Computed values

Q: What does r2SCAN give for Cs$_{2}$NdYTe$_{4}$ [P2/m]?
A: The shear modulus is 17 GPa and the Young's modulus is 42 GPa.

Task: estimate the r2SCANh result for layered hexagonal MgMoN$_{2}$.
Answer: volume 10 Å³ per atom
Experimentally, MgMoN2 (P63/mmc) has a volume of 9.68 Å³/atom (298 K, diffraction).